{"compound": "MgCd3ZnTe5", "space_group": "R3m", "system": "(11-20) surface, 4.5 Å film", "method": "PBEsol", "average distance from each atom to its closest neighbor [Å]": 2.686, "film thickness (nucleus to nucleus) [Å]": 2.883, "separation of the closest pair of atoms [Å]": 2.560}
{"compound": "Sn3PtTe8", "space_group": "P-3m1", "method": "PBEsol", "electronic density of states near the Fermi level (within about 0.4 eV) [states/eV per atom]": 0.553}
{"compound": "hexagonal perovskite cesium magnesium chloride", "system": "(112̄0) surface, d_slab = 7.4 Å", "method": "AM05", "E_vac − E_VBM [eV]": 6.57}
{"compound": "Fe3Pt6NiAg2", "space_group": "C2/m", "method": "WC", "remark": "doubtful: it includes the strain energy of another functional's geometry", "ΔH_f [eV per atom]": -0.05}
{"compound": "BiScSb₂Te₆", "space_group": "Pm", "method": "PBE+D3(BJ)", "Bi–neighbour distance averaged over the 6 closest atoms [Å]": 3.159, "Sc–neighbour distance averaged over the 6 closest atoms [Å]": 2.938}
{"compound": "Zn₄Ni₃Cu", "space_group": "I4/mmm", "system": "point defect Ag_Ni (next to 4 Ni and 8 Zn), doped with 16.7% silver and biaxially strained by +1.6% in the (001) plane", "method": "PBEsol", "lattice parameter a [Å]": 5.351, "average bond length at the dopant site (12 nearest neighbors) [Å]": 2.634, "relative change in mean atomic volume [%]": 3.240}
{"compound": "NiCuAl2", "space_group": "Cm", "system": "(010) surface, 8.7 Å film", "method": "PBE", "average distance from each atom to its closest neighbor [Å]": 2.458, "film thickness (nucleus to nucleus) [Å]": 7.400, "separation of the closest pair of atoms [Å]": 2.361}
{"compound": "ordered Mg₀.₅Hg₀.₅Te", "space_group": "R3m", "system": "(112̄0) surface, d_slab = 6.9 Å", "method": "HSE06@PBE", "E_vac − E_VBM [eV]": 5.67}
{"compound": "BiLiCl₄", "space_group": "C2/m", "system": "sheet, N = 2 layers", "method": "r2SCAN+D3(BJ)", "E_vac − E_VBM [eV]": 7.75}
{"compound": "Sc2InAl2N5", "space_group": "R-3m", "system": "Zn substituting for Al, 1 in 8", "method": "PBE", "lattice parameter a [Å]": 3.116, "length of lattice vector c [Å]": 38.15, "average bond length at the dopant site (6 nearest neighbors) [Å]": 2.204, "relative change in mean atomic volume [%]": 0.885}
{"compound": "ordered TiGa₀.₅Al₀.₅", "space_group": "Pmmm", "system": "neutral point defect V_Ga, pure-element reservoirs, 32-atom supercell", "method": "PBE", "E_f [eV]": 2.69}
{"compound": "cubic potassium tantalate", "system": "neutral point defect V_Ta, simulation box of 35 atoms", "method": "mBJ", "total magnetic moment per cell [μB]": 5, "maximum local spin moment [μB]": 0.683}
{"compound": "ordered Al₀.₇₅In₀.₂₅Sb₀.₅As₀.₅", "space_group": "Pmm2", "system": "neutral point defect In_As (next to 2 Al and 2 In), simulation box of 32 atoms", "method": "PBEsol", "calculated occupied-unoccupied gap [eV]": 0.000}
{"compound": "ordered Ni₂Ge₀.₅Si₀.₅", "space_group": "Pmn2₁", "system": "(1 0 0) surface, d_slab = 3.7 Å", "method": "LDA", "electronic density of states near the Fermi level (within about 0.2 eV) [states/eV per atom]": 0.988}
{"compound": "WSTe", "space_group": "R3m", "method": "PBE+D3(BJ)", "volume per atom [Å^3/atom]": 20.6}
{"compound": "V₃NbO₈", "space_group": "P2/m", "method": "r2SCAN", "remark": "doubtful: it includes the strain energy of another functional's geometry", "ΔH_f [eV per atom]": -2.75}
{"compound": "rutile tin dioxide", "space_group": "P4₂/mnm", "system": "(1 0 0) surface, d_slab = 9.5 Å", "experiment": "SnO2 (rutile, P42/mnm): ionisation energy = 8.5 eV", "method": "LDA", "E_vac − E_VBM [eV]": 8.15}
{"compound": "cadmoselite (cadmium selenide)", "system": "(101̄0) surface, d_slab = 7.4 Å", "method": "MACE-MPA-0 (machine-learned potential)", "γ_surf [J/m2]": 0.23}
{"compound": "InCdScO₄", "space_group": "R3m", "system": "(112̄0) surface, d_slab = 5.1 Å", "method": "r2SCAN", "E_vac − E_VBM [eV]": 5.53}
{"compound": "SnSi₂", "space_group": "P3m1", "system": "(112̄0) surface, hydrogen-terminated film, 8.3 Å thick", "method": "PBE", "E_vac − E_CBM [eV]": 3.45}
{"compound": "ordered Ga₀.₂₅Al₀.₇₅N", "space_group": "Cm", "system": "(0 1 0) surface, d_slab = 6.3 Å", "method": "HSE06@PBE", "E_vac − E_VBM [eV]": 6.75}
{"compound": "SnZrO₄", "space_group": "P3̄m1", "system": "point defect Cl_O (next to 3 Sn), substitution level 1/16", "method": "PBE+D3(BJ)", "lattice parameter a [Å]": 3.294, "average bond length at the dopant site (3 nearest neighbors) [Å]": 2.689}
{"compound": "PtTaSe₄", "space_group": "P3̄m1", "system": "point defect In_Pt, substitution level 1/4", "method": "r2SCAN", "electronic density of states near the Fermi level (within about 0.4 eV) [states/eV per atom]": 0.448}
{"compound": "ordered Ge₀.₂₅Si₀.₇₅O₂", "space_group": "C2", "system": "neutral point defect V_Si (site 2 of 2), simulation box of 24 atoms", "method": "PBEsol", "calculated widest band gap in the vicinity of the Fermi level [eV]": 2.717, "calculated occupied-unoccupied gap [eV]": 0.825}
{"compound": "InGaAsSb", "space_group": "R3m", "system": "Ge substituting for Ga, 1 in 7", "method": "WC", "electronic density of states near the Fermi level (within about 0.4 eV) [states/eV per atom]": 0.155}
{"compound": "hexagonal lithium zinc antimonide", "space_group": "P6₃mc", "system": "(101̄0) surface, d_slab = 11.6 Å", "method": "PBE", "E_vac − E_CBM [eV]": 3.95}
{"compound": "hafnium oxide (HfO₂)", "space_group": "Pbca", "system": "point defect Zr_Hf, Zr doping level: 12.5%", "experiment": "undoped HfO2 (phase not stated): band gap = 5.8 eV (approximate value)", "method": "HSE06", "calculated widest band gap in the vicinity of the Fermi level [eV]": 5.501, "calculated occupied-unoccupied gap [eV]": 5.501}
{"compound": "CuPt-ordered InP₀.₅As₀.₅", "space_group": "R3m", "system": "(112̄0) surface, d_slab = 6.4 Å", "method": "PBE", "calculated minimum vertical band gap [eV]": 0.907}
{"compound": "HfSc3N4", "space_group": "Pm-3m", "method": "PET-MAD-S 1.6 (machine-learned potential)", "volume per atom [Å^3/atom]": 11.3}
{"compound": "Al₅GaAsP₅", "space_group": "Pmm2", "method": "GFN1-xTB (tight binding)", "volume per atom [Å^3/atom]": 21.6}
{"compound": "NaCl-type potassium iodide", "system": "(0 0 1) surface, d_slab = 14.4 Å", "experiment": "surface energy = 0.139 J/m² ((001) face, extrapolated to 0 K, cleavage or contact angle)", "method": "MACE-MPA-0 (machine-learned potential)", "γ_surf [J/m2]": 0.09}
{"compound": "9R-zinc sulfide", "space_group": "R3m", "experiment": "ZnS (P63mc): volume = 19.81 Å³/atom (diffraction)", "method": "PET-MAD-S 1.6 (machine-learned potential)", "volume per atom [Å^3/atom]": 19.6}